| formula | symmetry | case | experimental value | theory | remark | result |
|---|---|---|---|---|---|---|
| hexagonal La2O3 | P-3m1, no. 164 | biaxial ε∥ = -1.5%, (0001) plane | - | r²SCAN | doubtful | mh* (harmonic average over directions) 1.355 m_0 |
| Cu3HgC | Pm-3m, no. 221 | - | - | MACE-MPA-0 (machine-learned potential) | - | average volume per atom 12.8 Å³/atom |
| anti-Ruddlesden–Popper Ca4As2O | I4/mmm | - | - | MACE-MPA-0 (machine-learned potential) | without LO-TO splitting | ω_max(Γ) 399 cm⁻¹ |
| hcp Al | P63/mmc | -1% biaxial strain in the (0001) plane | - | rVV10 | - | near-Fermi-level density of states (DOS, window half-width ≈ 0.2 eV) 0.425 states/eV per atom; average Fermi velocity 14.85 10⁵ m/s; average in-plane normal stress (+ tensile, − compressive) -0.877 GPa |
| MgCoF4 | Cmmm | - | - | PET-OMat-S (machine-learned potential) | - | lowest zone-centre optic mode frequency (negative when imaginary) 38.96 cm⁻¹ |
| WSnTe4 | P3m1, no. 156 | - | - | rVV10 | - | theoretical density 7.427 g/cc; ⟨dNN⟩ 2.899 Å; unit-cell edge length a 3.907 Å; unit-cell edge length c 13.75 Å; average distance from the Te site to its 3 nearest neighbors 2.900 Å |
| NbAs | I4_1md, no. 109 | - | volume 17.39 Å³/atom (diffraction) | optB88-vdW | - | average volume per atom 18.0 Å³/atom |
| MgCdZn2S4 | Pm, no. 6 | - | - | PBEsol | - | formation energy per atom -0.90 eV/atom |
| W3MoS4Se4 | Pmm2, no. 25 | at a pressure of 0.5 GPa | - | rev-vdW-DF2 | - | unit-cell edge length a 3.229 Å; lattice parameter b 12.62 Å; unit-cell edge length c 5.594 Å; theoretical density 7.951 g/cc; ⟨dNN⟩ 2.478 Å; shortest S–neighbor distance in the first coordination shell 2.419 Å |
| Co3PdMn2 | P3m1, no. 156 | - | - | PBE | doubtful: the cell isn't fully relaxed | average volume per atom 11.7 Å³/atom |
| Li2FeTe2 | P-4m2 | -1% biaxial strain in the (001) plane | - | LDA | not the ground state | total magnetic moment per atom 0.79 μB/atom |
| Ba2HfTaO6 | P4/mmm, no. 123 | [001] axis strained uniaxially by -1.2% | - | PET-MAD-S 1.6 (machine-learned potential) | - | total energy per atom referenced to zero strain 2.177 meV atom⁻¹; σ (uniaxial, tension positive) -4.117 GPa |
| fcc Au | - | [001] axis strained uniaxially by -0.8% | unstrained Au (Fm-3m): volume 16.96 Å³/atom (diffraction) | PET-OMat-S (machine-learned potential) | - | average volume per atom 17.9 Å³/atom |
| ordered WSe0.5Te1.5 | P3m1, no. 156 | - | - | HSE06@PBE | - | calculated energy gap 1.16 eV |
| Cs2LiInI6 | P4/mmm, no. 123 | - | - | PET-MAD-S 1.6 (machine-learned potential) | - | Hill shear modulus 8.63 GPa; polycrystalline Young's modulus (Hill) 21.29 GPa; C11 36.18 GPa; C12 6.45 GPa; C13 4.97 GPa; C33 19.70 GPa |
| La2ScAlO6 | R-3 | +1% uniaxial strain along [1-100] | - | HSE03 | - | calculated min. direct gap 5.339 eV |
| Pb2FeI6 | Fm-3m, no. 225 | - | - | PBE | doubtful | near-Fermi-level density of states (DOS, window half-width ≈ 0.2 eV) 0.353 states/eV per atom |
| K2CuAsCl6 | Fm-3m | on the lattice of K2CuSbCl6 | - | SevenNet-l3i5 (machine-learned potential) | - | lowest zone-centre optic mode frequency (negative when imaginary) -76.46 cm⁻¹ |
| L10 FePt | P4/mmm, no. 123 | biaxial ε∥ = +1.5%, (001) plane | - | MEAM (force field) | - | total energy per atom referenced to zero strain 3.392 meV atom⁻¹; average in-plane normal stress (+ tensile, − compressive) 2.636 GPa |
| W3MoSe6Te2 | P-6m2 | - | - | rev-vdW-DF2 | doubtful: the gap is so narrow that the bands may be inverted | CBM effective mass 0.76 m_0 |
| LaYIn2O6 | P3m1 | - | - | HSE06@PBE | - | calculated min. direct gap 2.877 eV |
| SrPbTi2O6 | P4/mmm | at 6 GPa | - | r²SCAN | doubtful | CBM effective mass 0.65 m_0 |
| Tm2Co3Al9 | Cmcm, no. 63 | - | - | PBE | - | average volume per atom 15.6 Å³/atom |
| WSiC2 | P3m1, no. 156 | under biaxial strain of +2.25% in the (0001) plane, other dimensions fixed | - | PBEsol | - | ⟨dNN⟩ 1.960 Å; shortest C–neighbor distance in the first coordination shell 1.915 Å; longest C bond length in the first coordination shell 2.110 Å |